Within r²SCAN, tetragonal ZrFe₅Si₃ (space group P4/mmm) is found to have a G-modulus of 79 GPa and an elastic modulus of 206 GPa.
Within HSE, rhombohedral HfNCl (space group R3̄m) is found to have a calculated minimum direct band gap of 3.63 eV. In experiments on HfNCl (R-3m), the smallest direct gap is 4.0 eV (powder, optical spectroscopy).
Within r²SCAN+rVV10, orthorhombic Pr₂GaAl₂Ge (space group Pmm2) is found to have an elongation of the Wulff polyhedron of 1.04, an equilibrium morphology flatness of 1.015, a mean surface energy of the equilibrium morphology of 1.24 J/m², an E_f of a 5 nm nanoparticle of -0.480 eV per atom and a sphericity of the equilibrium crystal shape of 0.93.
tetragonal HgGa₂SnAs₄ (space group I4̄2m) was studied in HSE06+D3, where its calculated band gap E_g equals 0.4 eV.
Ba2BiInS5 (space group Cmc21) was studied in DD-r²SCANH with spin-orbit coupling, where its calculated band gap E_g equals 2.5 eV. Measurements on it find a band gap of 1.55 eV.
Pb7CuTi8O24 (space group P4mm) was studied in r²SCAN, where its G-modulus equals 43 GPa and its elastic modulus equals 107 GPa.
rhombohedral Fe₃Te₄ (space group R3̄) was studied in r²SCAN, where its heat of formation equals 0.0 eV per atom.
a (110)-oriented tetragonal SnGe₂Si surface (space group I4̄2d) was studied in r²SCAN+rVV10, where its specific surface energy equals 1.2 J/m².
Within r²SCAN, a (110)-oriented pyrochlore Gd₂Ru₂O₇ surface is found to have an adsorption energy of NH₃ at a cation site of -1.62 eV.
monoclinic ZnGa₂Ge₃Te₂ (space group C2) was studied in HSE, where its calculated band gap E_g equals 0.7 eV.
Within GW (G0W0 from r²SCAN), orthorhombic KAlSb₄ (space group Pnma) (start: r²SCAN) is found to have a calculated band gap E_g of 0.9 eV.
Within r²SCAN+rVV10, a (101̄0)-oriented 2H delafossite CuAlO₂ surface is found to have a valence band maximum below the vacuum level of 4.8 eV.
A Bi-on-Sn substitution (Bi_Sn) in monoclinic SnGe₄O₉ (space group C2) was studied in the study of a defect in HSE06 (with r²SCAN's lattice and size correction), where its depth of the defect donor level from the conduction band edge (HSE06 hybrid functional) equals 1.85 eV, its HSE06 defect acceptor level above the VBM equals 3.23 eV and its HSE06 trap depth of the deepest defect level, relative to the nearest band edge equals 1.85 eV.
hexagonal V₄AlSiC₂ (space group P6̄m2) was studied in r²SCAN, where its volume equals 12 A^3/atom.
ThRu3B2 (space group P6/mmm) was studied in r²SCAN, where its crystallographic density D_x equals 11.42 g/cm3, its E_compound − E_competing phases equals 18 meV/atom, its cohesive energy E_c equals 6.75 eV per atom and its density of states at the Fermi level equals 0.64 per eV per atom.
a (102)-oriented tetragonal KCu₄Se₃ surface (space group P4/mmm) was studied in r²SCAN, where its vacuum work function equals 4.6 eV.
Sr4BiTaV6O22 (space group P1) was studied in HSE, where its calculated band gap E_g equals 1.7 eV.
Within r²SCAN, Cu2GeO3 (space group Cc) is found to have a crystallographic density D_x of 5.52 g/cm3, an E_compound − E_competing phases of 182 meV/atom and a cohesive energy E_c of 4.35 eV per atom.
The (10-14) surface of Zr2CN (space group R-3m) was studied in r²SCAN+rVV10, where its vacuum work function equals 2.8 eV.
Zn₂SiO₄-II was studied in r²SCAN, where its crystallographic density D_x equals 4.67 g/cm3, its E_compound − E_competing phases equals 15 meV/atom and its cohesive energy E_c equals 4.96 eV per atom. Experiment gives Zn2SiO4 (willemite, R-3) a density of 4 g/cm³ (specific gravity of mineral).
Within r²SCAN, monoclinic Mn₁₆Rh₁₅GaSi₁₆ (space group Cm) is found to have a G-modulus of 72 GPa and an elastic modulus of 185 GPa.
Within r²SCAN, trigonal CrBe₄Al (space group P3̄m1) is found to have a net magnetic moment μ of 0.0 μB/atom.
tetragonal In₂SbSe (space group P4/mmm) was studied in r²SCAN+rVV10, where its elongation of the Wulff polyhedron equals 1.18, its equilibrium morphology flatness equals 1, its dominant facet family's share of the equilibrium crystal shape (ECS) area equals 60 %, its mean surface energy of the equilibrium morphology equals 0.47 J/m², its E_f of a 5 nm nanoparticle equals -0.257 eV per atom and its sphericity of the equilibrium crystal shape equals 0.87.
Interstitial S in Pd5Si (space group C2/m) was studied in r²SCAN, where its binding energy (BE) of one additional S atom equals -0.77 eV, its effective volume of one added sulfur atom equals 20.3 Å3 and its net spin moment change of the simulation cell after inserting one sulfur atom equals 0.00 μ_B.